First-principles data

Experiment gives Co (Fm-3m) a bulk modulus of 182 GPa (300 K). According to MACE-MPA-0 (machine-learned potential), Co (Fm$\bar{3}$m) has a K$_0$ of 206 GPa.